Ge1 Pb1 Tm3 in Pm3̄m, No. 221 by GGA-PBEsol => density of electronic states g(E) within roughly 0.2 eV on either side of the Fermi level 5.487 states/eV per atom, spin polarisation of the electronic states near the Fermi level -92.28 %, highest spin moment of any atom 1.376 μB
Mo1 V2 in P6₃/mmc, No. 194 by SevenNet-0 (machine-learned potential) (remark: without LO-TO splitting) => highest optical phonon frequency at Γ 304 1/cm
C1 N1 Nb1 W1 in P3m1, No. 156, at 12 GPa by r²SCAN => density of electronic states g(E) within roughly 0.2 eV on either side of the Fermi level 0.425 states/eV per atom
Al2 Mn1 V1 in P4/mmm, No. 123 by r²SCAN (remark: doubtful; without LO-TO splitting) => highest optical phonon frequency at Γ 331 1/cm
Co1 Rh1 Si2 Sr2 in P4̄m2, No. 115, +3.6% biaxial strain in the (001) plane by PET-OMat-S (machine-learned potential) => cell volume per atom 24 Å3/atom
B2 Fe3 Ho1 in P6/mmm, No. 191 by r²SCAN => spin polarisation of the electronic states near the Fermi level -76.38 %, highest spin moment of any atom 3.470 μB
C8H5ClN2O6 in P-1 by rVV10 => cell volume per atom 11 Å3/atom [expt.: volume = 11.34 Å³/atom (93 K, diffraction)]
Au1 Cl1 Cs4 I2 in P1̄, No. 2 by HSE => computed lowest direct band-gap energy E_dir 3.858 eV
As3 La4 P1 Pd2 Pt2 in Cm, No. 8, Imm2 order by GGA-PBEsol => cell volume per atom 21 Å3/atom
O6 Ru1 Sr1 Te1 in P312, No. 149, -2.25% biaxial strain in the (0001) plane by HSE => out-of-plane strain normal to (0001) 2.216 %
In1 S2 Sc1 in P6₃/mmc, No. 194, -0.5% biaxial strain in the (10-10) plane by GGA-PBEsol (remark: doubtful: the gap is so narrow that the bands may be inverted) => electron effective mass 0.37 m_0
Cs1 K2 Mn1 S4 in I4̄2m, No. 121 by GGA-PBEsol => cell volume per atom 31 Å3/atom
Na2 S2 Sr1 in I4/mmm, No. 139 by PET-OMAD-S (machine-learned potential) (remark: without LO-TO splitting) => highest optical phonon frequency at Γ 271 1/cm
Co1 Mn3 Ni4 in P4/mmm, No. 123 by DFT-LDA (remark: doubtful: it includes the strain energy of another functional's geometry) => E_f 0.1 eV atom⁻¹
Sr4PbSnS6 in C2/m by r²SCAN => cell volume per atom 27 Å3/atom
O1 Ti6 Tl2 in Fm3̄m, No. 225 by GGA-PBEsol (remark: without LO-TO splitting) => highest optical phonon frequency at Γ 424 1/cm
chalcopyrite copper aluminum telluride, +0.8% uniaxial strain along [100] by GGA-PBEsol => directionally averaged hole effective mass (harmonic mean) 0.241 m_0, strain energy 0.233 meV/atom, tension-positive uniaxial stress 0.367 GPa
Ca2 N2 Ni1 in I4/mmm, No. 139, +3.6% shear strain between [001] and [110] by r²SCAN => net magnetization 0.0 μB per atom
Al1 Cd1 H5 in Immm, No. 71 by PET-MAD-S 1.6 (machine-learned potential) => incompressibility 58 GPa
Br2 Cl1 Cs2 Hg2 I3 in Pm, No. 6, +1.6% uniaxial strain along [001], other dimensions held by GGA-PBEsol => computed electronic band gap 2.0 eV
Ag1 Au1 La2 O4 in P1̄, No. 2, +1% uniaxial strain along [010] by HSE => cell parameter a 3.842 Å, length of lattice vector b 4.484 Å, cell parameter along the c axis 8.548 Å, ρ_calc 7.304 g cm⁻³, avg. NN distance r_NN 2.231 Å, smallest first-neighbour distance of oxygen 2.021 Å
C6 Mn2 N6 Ru1 in P3̄1m, No. 162 by WC (remark: doubtful: it includes the strain energy of another functional's geometry) => E_f 0.1 eV atom⁻¹
Ba2MnMoO6 in Fm-3m by GGA-PBEsol (remark: doubtful) => isotropic Poisson ratio (VRH) 0.291
Ir2 Np1 in Fd3̄m, No. 227 by PBEsol+SOC => density of electronic states g(E) within roughly 0.2 eV on either side of the Fermi level 2.028 states/eV per atom, highest spin moment of any atom 2.778 μB, maximum absolute m_orb over all atomic sites 2.457 μB [expt.: ordered moment = 0.6 μB (cubic Laves phase (MgCu2 type), for Np, neutron diffraction or Mössbauer)]